Computed values

formula & symmetry & system & method & remark & result & measured \\
\hline
monoclinic Na$_{6}$Si$_{3}$OS$_{8}$ & #14 & - & rVV10 & - & atomic volume 21.8 Å^3/atom & - \\
CeSn3 & Pm-3m & - & PBE0 & - & atomic volume 26.7 Å^3/atom & volume = 26.14 Å³/atom (diffraction) \\
orthorhombic potassium cyanide & #59 & - & LDA & - & atomic volume 20.3 Å^3/atom & - \\
Ca3Cr2Si3O12 & Ia-3d & - & rVV10 & - & local spin moment on Cr 2.38 μB & - \\
pyrochlore yttrium dititanate & #227 & - & LDA & - & maximum phonon frequency at Γ with the non-analytical term correction 792 1/cm & - \\
cubic perovskite potassium magnesium fluoride & - & - & r²SCAN+D4 & without LO-TO splitting & highest-frequency Γ mode without LO–TO splitting 481 1/cm & highest zone-centre phonon = 456.7 cm⁻¹ (single crystal, infrared reflectivity at room temperature) \\
rock-salt thulium monotelluride & - & 4f electrons treated as valence & HSE06 & - & lattice parameter a 6.413 Å & a = 6.36 Å \\
Ag8SnSe6 & Pmn21 & on the r2SCAN structure & GLLB-SC & it relaxed far from the starting structure & theoretical VBM–CBM gap 0.48 eV & band gap = 0.8 eV (powder, optical absorption) \\